Calculated properties

We ran HSE06+D3(BJ) on Pt1 S6 Sn1 Ti1 (#156) (sheared by +5.4% between the [1-100] and [11-20] axes) and found that its computed smallest direct gap is 0.805 eV, its energy relative to the unstrained cell is 11.47 meV/atom and its shear stress is 3.527 GPa.

We ran r²SCAN+rVV10 on Ru2 Y2 Zn1 (#71) (sheared by +1.2% between the [010] and [100] axes) and found that its density of states within about 0.2 eV of the Fermi level is 0.804 states/eV per atom, its energy relative to the unstrained cell is 0.385 meV/atom and its shear stress is 0.532 GPa.

When Cl6 K1 V1 (#148) is calculated with DFT-PBEsol, the volume is 24.5 Å³ per atom.

When molybdenum diarsenide (#12) (-0.8% isotropic strain within the (001) plane) is calculated with HISS, the computed band gap is 0.00 eV. Experiment gives unstrained MoAs2 (C2/m) a band gap of 0 eV (a metal, no gap).

When B2 Ti1 Zr1 (#38) (fixed TiTaB₂ cell) is calculated with DFT (LDA), the density of states within about 0.2 eV of the Fermi level is 0.694 states/eV per atom and the mean Fermi velocity is 3.257 10⁵ m/s.

We ran HSE12s on FrRbSe2S2 (C2/m) (remark: doubtful: it includes the strain energy of another functional's geometry) and found that its energy of mixing from FrRbSe4 and FrRbS4 in the C2/m structure is 25.55 meV/atom.

When Ge1 Mg1 O8 P2 (#12) (uniaxial [001] strain of +2%, laterally clamped) is calculated with r²SCAN+D3(BJ) (remark: without LO-TO splitting), the highest zone-center phonon frequency is 1249 cm⁻¹.

When Ge4 Si1 Sn1 (#44) (at a pressure of 3 GPa) is calculated with DFT-PBEsol, the lowest optical phonon at the zone centre (negative if imaginary) is 52.11 cm⁻¹.

We ran r²SCAN+D3(BJ) on Bi1 S1 Sb1 Te2 (#8) (-1% [010] uniaxial strain) and found that its lattice constant a is 20.36 Å, its lattice constant b is 4.158 Å, its lattice constant c is 7.318 Å, its density is 6.672 g/cm³, its mean distance to the nearest neighbour is 2.889 Å and its shortest distance from Te to its first shell of neighbours is 2.919 Å.

When Ca2 In1 Pd2 (#71) is calculated with DFT-r2SCAN, the electron-phonon coupling constant λ is 0.325 and the electrons' mean free path at 300 K is 9.608 nm.

When wurtzite CdSe (P63mc) (+2% biaxial strain in the (10-10) plane) is calculated with mBEEF, the volume is 29.9 Å³ per atom. In experiments on unstrained CdSe (P63mc), the volume is 28.05 Å³/atom (diffraction).

We ran SG4 on Ga3 In1 P2 Sb2 (#5) and found that its mean electron effective mass is 0.05 electron masses.

When Sn2PtS3Se3 (Cm) (-1% biaxial strain in the (001) plane) is calculated with DD-r²SCANH, the computed smallest direct gap is 1.930 eV.

We ran DFT-HSE06 on scheelite scandium orthovanadate and found that its computed band gap is 4.12 eV. As measured, ScVO4 (I41/amd) has an optical gap of 3.49 eV (77 K, lowest band of the luminescence excitation spectrum).

When Si5 Sn1 (#156) (+1.5% isotropic strain within the (0001) plane) is calculated with DFT-HSE06, the volume is 22.7 Å³ per atom.

When C2 In1 Nb4 O1 (#187) is calculated with DFT-PBEsol, the density of states within about 0.2 eV of the Fermi level is 0.393 states/eV per atom, the shear modulus (Hill average) is 90.51 GPa, the Young's modulus (Hill average) is 235.7 GPa, the elastic constant C11 is 333.1 GPa, the elastic constant C12 is 111.4 GPa and the elastic constant C13 is 144.3 GPa.

When Ba2AuSb (P4/mmm) is calculated with DFT-PBEsol (remark: without LO-TO splitting), the highest zone-center phonon frequency is 116 cm⁻¹.

We ran DFT-PBEsol on K1 O2 Rb3 (#115) and found that its elastic Debye temperature is 188.1 K.

When Au1 Bi1 Cs1 Li1 (#40) is calculated with GAM (remark: doubtful: the gap is so narrow that the bands may be inverted), the hole mass (harmonic mean over directions) is 0.134 m_e.

We ran DFT-r2SCAN on N6 Zn1 (#5) and found that its lowest optical phonon at the zone centre (negative if imaginary) is 54.67 cm⁻¹.

When germanium(IV) oxide (#33) (+1% [100] uniaxial strain) is calculated with r²SCAN+rVV10, the energy relative to the unstrained cell is 0.189 meV/atom and the uniaxial stress, positive in tension is 0.408 GPa.

We ran DD-RSH-CAM on Al3 Ga1 N4 (#215) (at a pressure of 20 GPa) and found that its computed band gap is 5.57 eV. In experiments on Al0.75Ga0.25N (alloy, wurtzite, P63mc), the band gap is 5.25 eV (film, 300 K, deep-UV photoluminescence).

We ran DFT-r2SCAN on Rb2H2Te (C2/c) and found that its shortest distance from Rb to its first shell of neighbours is 3.476 Å and its longest distance from Rb to its first shell of neighbours is 4.405 Å.

When As1 In3 P2 (#164) (-0.5% [0001] uniaxial strain) is calculated with r²SCAN+D3(BJ), the density of states within about 0.2 eV of the Fermi level is 0.448 states/eV per atom.